DFT results

Crystal; Symmetry; System; Method; Remark; Result; measured
TiS2; -; sheet, +1% biaxial strain in its plane; GGA-PBEsol; -; work function 5.8 eV; -
Sb2 Sn1 Te4; No. 166; -0.75% [1-100] uniaxial strain; r2SCAN+rVV10; -; "lattice constant c 42.21 Å; density 6.351 g/cm³; mean distance to the nearest neighbour 3.055 Å; shortest distance from Sb to its first shell of neighbours 2.999 Å; longest distance from Sb to its first shell of neighbours 3.188 Å; mean transverse strain 0.258 %"; "unstrained Sb2 Sn1 Te4 (R-3m): a = 4.298, c = 41.43 Å (powder, synchrotron X-ray diffraction); unstrained Sb2 Sn1 Te4 (trigonal, R-3m): density = 6.493 g/cm³ (calculated from lattice parameters)"
Er-Zr-Co compound ErZrCo2; No. 225; -; HSE; -; magnetic moment 1.1 μB per atom; -
Mo-Ru-Al compound MoRuAl; No. 187; -; r²SCAN; -; "density 8.511 g/cm³; mean distance to the nearest neighbour 2.567 Å; lattice constant a 4.251 Å; lattice constant c 2.792 Å; mean distance from the Al site to its 3 nearest neighbours 2.454 Å"; -
Mg1 Pb4 S1 Se4; No. 87; ε_biax = +1% in the (001) plane; SG4; -; calculated band gap 0.7 eV; -
lanthanum yttrium arsenide (LaY5As6); No. 12; ε_biax = -1% in the (010) plane; GGA-PBEsol; -; "density of states within about 0.4 eV of the Fermi level 0.142 states/eV per atom; energy relative to the unstrained cell 2.479 meV/atom; mean in-plane stress, positive in tension -1.637 GPa"; -
strontium rhodium copper germanide (SrRhCuGe2); No. 119; -; OFR2; doubtful: it includes the strain energy of another functional's geometry; formation energy -0.5 eV per atom; -
Ta-Mo-Pt-Al compound TaMo2Pt2Al4; No. 21; under an applied pressure of 4 GPa; HSE12s+SOC; -; calculated band gap 0.0 eV; -
barium selenide; No. 194; -; WC; -; hole mass (harmonic mean over directions) 0.452 m_e; -
Bi2 S1 Se2; No. 160; -; rev-vdW-DF2; -; "density 7.218 g/cm³; mean distance to the nearest neighbour 2.869 Å; lattice constant a 4.128 Å; lattice constant c 28.43 Å; mean distance from the Bi site to its 6 nearest neighbours 2.952 Å"; -
C1 P1 V3; No. 63; -; DFT-LDA; -; density of states within about 0.2 eV of the Fermi level 0.750 states/eV per atom; -
C12H12Se4; No. 12; under an applied pressure of 4.5 GPa; r2SCAN+D3(BJ); -; volume 10 Å³ per atom; -